DFT results

Task: estimate the HSE result for a neutral P vacancy (site 1 of 3) in Ga8P5Sb3 [R3] (32-atom cell).
Answer: calculated largest energy gap near the Fermi level 0.281 eV and calculated energy separation between the highest filled and lowest empty states 0.000 eV

Task: estimate the r²SCAN result for the Bi_Zr defect in scheelite-type zirconium orthogermanate (1 in 8).
Answer: calculated largest energy gap near the Fermi level 3.275 eV and calculated energy separation between the highest filled and lowest empty states 0.000 eV

Task: estimate the HSE result for the Cd_Cu defect in Rb2NaCuF6 [#225] (1 in 4).
Answer: calculated largest energy gap near the Fermi level 4.415 eV, calculated energy separation between the highest filled and lowest empty states 0.727 eV, total spin magnetic moment of the cell 5 μB and largest local spin magnetic moment μ_spin 1.209 μB

Q: What does HSE give for Hg3Zn5SSe7 [#6]?
A: The calculated largest energy gap near the Fermi level is 1.211 eV and the calculated energy separation between the highest filled and lowest empty states is 1.211 eV.

Q: What does GGA-PBEsol give for the Zr_Ti defect in a sheet of titanium(II) chloride (1 in 12)?
A: The calculated largest energy gap near the Fermi level is 0.963 eV and the calculated energy separation between the highest filled and lowest empty states is 0.963 eV.

Q: What does r2SCAN-L give for AcZn2VN4 [I-42m]?
A: The calculated largest energy gap near the Fermi level is 1.264 eV and the calculated energy separation between the highest filled and lowest empty states is 1.264 eV.

Task: estimate the HSE result for the neutral P_As defect in Ba3As2P [#189] (36-atom cell).
Answer: calculated largest energy gap near the Fermi level 1.008 eV and calculated energy separation between the highest filled and lowest empty states 1.008 eV

Q: What does AM05 give for Sr substituting for Ca in Ca2Al2O5 [Ima2] (1 in 8)?
A: The calculated largest energy gap near the Fermi level is 3.667 eV and the calculated energy separation between the highest filled and lowest empty states is 3.667 eV.

Task: estimate the DSH result for Ba3W2O9 [R-3c].
Answer: calculated largest energy gap near the Fermi level 6.528 eV and calculated energy separation between the highest filled and lowest empty states 6.528 eV

Task: estimate the M05 result for the neutral V_Te defect (site 4 of 7) in ordered CdSe0.125Te0.875 [#160] (48-atom cell).
Answer: calculated largest energy gap near the Fermi level 2.212 eV and calculated energy separation between the highest filled and lowest empty states 2.212 eV

In experiments on undoped LiGeSe2 (P-1), the band gap is 2.08 eV (UV-visible-NIR diffuse reflectance).
Task: estimate the GGA-PBEsol result for Bi substituting for Ge (site 3 of 3) in LiGeSe2 [P-1] (1 in 6).
Answer: calculated largest energy gap near the Fermi level 0.355 eV and calculated energy separation between the highest filled and lowest empty states 0.000 eV

Q: What does WC give for Ta2SnO6 [C2/c]?
A: The calculated largest energy gap near the Fermi level is 2.216 eV and the calculated energy separation between the highest filled and lowest empty states is 2.216 eV.